Calculations on fergusonite lutetium orthotantalate (C2/c) (-1% biaxial strain in the (100) plane) with DFT-r2SCAN yield a calculated band gap Eg of 4.54 eV.

Calculations on D019 InNi3 (at 8 GPa) with r²SCAN+rVV10 yield a calculated band gap Eg of 0.00 eV. As measured, InNi3 (P63/mmc) at ambient pressure has a band gap of 0 eV (a metal, no gap).

With M06-2X, we obtain for 3R-tungsten disulphide (R3m) (+0.5% uniaxial strain along [1-100]) a calculated band gap Eg of 3.69 eV. Experiment gives unstrained WS2 (3R, R3m) an optical gap of 2.07 eV.

Calculations on CI2Se4 (Pna2_1) with HISS yield a calculated band gap Eg of 2.72 eV.

With LAK, we obtain for BaOsN3 (Pmc21) a calculated band gap Eg of 0.00 eV.

With TASK, we obtain for PoSe2 (R-3m) (+3% uniaxial strain along [1-100]) a calculated band gap Eg of 0.91 eV.

With r²SCAN+D3(BJ)+SOC, we obtain for Al5In3As3Sb5 (R3m) a calculated band gap Eg of 0.00 eV.

With HSE12s, we obtain for Ti2Sr2O5 (P4/mmm) a calculated band gap Eg of 0.00 eV.

Calculations on Ru5Ni2Ge4 (P3m1) (on the lattice of Co5Ni2Ge4) with DFT-PBEsol yield a calculated band gap Eg of 0.00 eV.

Calculations on RhCo6Pt (P-6m2) with rVV10 yield a calculated band gap Eg of 0.00 eV.

With r²SCAN+rVV10, we obtain for Nb3Pd4Si4 (Immm) a calculated band gap Eg of 0.00 eV.

With DFT-HSE06, we obtain for RhIrRu4Si2 (P-4m2) a calculated band gap Eg of 0.00 eV.

With DFT-PBEsol, we obtain for PbHgSSe (P2/m) (at 1.5 GPa) a calculated band gap Eg of 0.00 eV.

With DD-PBE0, we obtain for orthorhombic perovskite yttrium orthoscandate (+1.5% uniaxial strain along [100], other dimensions held) a calculated band gap Eg of 6.53 eV. Measurements on YScO3 (amorphous) find a band gap of 6.0 eV (film).

Calculations on CaSF6 (C2/m) with DFT-HSE06 yield a calculated band gap Eg of 5.35 eV.

With DFT-HSE06, we obtain for wurtzite CdO (P63mc) (started as Cmc21) a calculated band gap Eg of 1.11 eV. Experimentally, CdO (Fm-3m) has an optical gap of 2.1 eV (mostly optical values, may exceed electronic gap).

Calculations on NaNCO (Cm) with DD-r²SCANH yield a calculated band gap Eg of 8.76 eV.

Calculations on AgAuCl6 (P312) with r²SCAN50 (remark: doubtful) yield a calculated band gap Eg of 3.11 eV.

Calculations on SnMoS2Se2 (Pm) with DFT-HSE06 yield a calculated band gap Eg of 0.00 eV.

Calculations on SrBaGe2Se4 (P2/m) with DFT-r2SCAN yield a calculated band gap Eg of 1.40 eV.

With HSE06+D3(BJ), we obtain for ErSeI (Pmmn) (remark: not the ground state; doubtful) a calculated band gap Eg of 2.85 eV.

Calculations on Mg2Sr2SiGe (Pmma) with r²SCAN+SOC yield a calculated band gap Eg of 0.00 eV.

Calculations on ruthenium oxide (P4_2/mnm) with MS-B86bl yield a calculated band gap Eg of 0.00 eV. Experiment gives it a band gap of 0 eV (rutile, metallic, no gap).

With vdW-DF-C09, we obtain for Cd2MgTe3 (Cm) (Imm2 order) a calculated band gap Eg of 1.22 eV.